Calculated properties

Within r2SCAN+rVV10, the (100) surface plane of CuCd8Sb15 [P1] (remark: perhaps lowered by a distortion) is found to have an E_surf of 0.51 J/m^2. Within r²SCAN, KCdP [P4/nmm] is found to have a density of 3.92 g/cm³, an energy above the lowest-energy combination of other phases of -91 meV per atom and a cohesive energy of 2.26 eV per atom. Within r²SCAN, the (01-12) surface of AgAu31S16 [R-3m] (remark: perhaps lowered by a distortion) is found to have an E_surf of 0.49 J/m^2. Within r2SCAN+rVV10, Cu8Ge3 [P21/m] is found to have a density of 8.85 g/cm³, an energy above the lowest-energy combination of other phases of 28 meV per atom, a cohesive energy of 4.08 eV per atom and a DOS at the Fermi level of 0.24 per eV per atom. Within r²SCAN, the (210) surface plane of ErSi [Pnma] is found to have a vacuum work function of 3.78 eV. Within r²SCAN, PbZrF6 [Cmme] is found to have a density of 6.07 g/cm³, an energy above the lowest-energy combination of other phases of -10 meV per atom and a cohesive energy of 5.25 eV per atom. In experiments on PbZrF6 (Cmme), the density is 5.9 g/cm³. Within vdW-DF-cx, Bi2MnTe4 [R-3m] is found to have a maximum local moment m_max of 4.21 μB, a μ_0M_s of 0.00 T and a FM stabilisation energy against the most favourable competing order of -19 meV per magnetic atom. Measurements on it find an ordered moment of 4.04 μB (for Mn, 10 K, neutron powder diffraction). Within r²SCAN, the (10-10) surface of Nb2PtAl3 [P63/mmc] is found to have an energy of adsorption of OH (r²SCAN meta-GGA) of -2.06 eV, an energy of chlorine adsorption with the regularized-restored SCAN (r²SCAN) functional of -2.42 eV and a difference in adsorption energy (Cl minus OH) at the r2SCAN level of -0.358 eV. ZrSiO4 [I41/amd] was studied in the study of doping limits (r2SCAN, against HSE06's band edges), where its n-type doping limit below the conduction band minimum equals 0.28 eV and its p-type pinning level E_pin − E_VBM equals 0.93 eV. An isolated P solute atom in Ir3B2 [Fdd2] was studied in r²SCAN, where its P solution enthalpy equals -0.66 eV, its ΔH_sol(P) at saturation equals 0.77 eV and its P solute misfit volume ΔV equals 6.8 Å^3. Ca4Ta2O9 [P-3c1] was studied in HSE06, where its volume equals 13.5 Å^3/atom. Within r²SCAN, CoRh4 [R-3m] is found to have a density of 11.76 g/cm³, an energy above the lowest-energy combination of other phases of 42 meV per atom, a cohesive energy of 5.27 eV per atom and a DOS at the Fermi level of 1.20 per eV per atom. Within revTPSS, HoCoSi [Pnma] is found to have a density of 8.86 g/cm³ and a DOS at the Fermi level of 0.49 per eV per atom. A neutral O-site vacancy (V_O) in HfZr3O8 [I-42m] was studied in r²SCAN, where its vacancy-induced change in total magnetic moment equals 0.00 μB. Within HSE06, Ag3PSe4 [Pmn21] is found to have a computed band gap E_g of 1.42 eV. BaLaGa3O7 [Cmm2] was studied in an estimate of Ce³⁺'s light (r2SCAN+U ΔSCF and a learned potential's force constants, scaled to measurement), where its estimated Ce³⁺ 5d→4f emission energy equals 3.32 eV. The (-211) surface plane of TiTa2O6 [P-1] was studied in r²SCAN (remark: perhaps lowered by a distortion), where its E_surf equals 1.45 J/m^2. Within r2SCAN+rVV10, Nb2Se [P4/nmm] is found to have a density of 7.71 g/cm³, an energy above the lowest-energy combination of other phases of 7 meV per atom, a cohesive energy of 6.04 eV per atom and a DOS at the Fermi level of 0.61 per eV per atom. Within HSE06, AgBiMo2O8 [C2/m] is found to have a computed E_g (direct) of 3.10 eV. Within HSE06, Li2CdGeS4 [Pmn21] is found to have a computed E_g (direct) of 3.47 eV, a computed electronic band gap E_g with SOC included of 3.45 eV, a density of 3.18 g/cm³ and an energy above the lowest-energy combination of other phases of -11 meV per atom. In experiments on it, the optical gap is 3.15 eV (powder, direct, diffuse reflectance). Within PBEsol, Ca4GaSn3 [Pmm2] is found to have a compression modulus of 42 GPa. Ni16ScTi7O32 [P-43m] was studied in HSE06, where its computed band gap E_g equals 0.00 eV. VFe [Pm-3m] (no spin) was studied in r²SCAN, where its E_form equals 0.15 eV per atom. mixed-valence perovskite CsAuI3 was studied in r2SCAN+rVV10, where its compression modulus equals 16 GPa.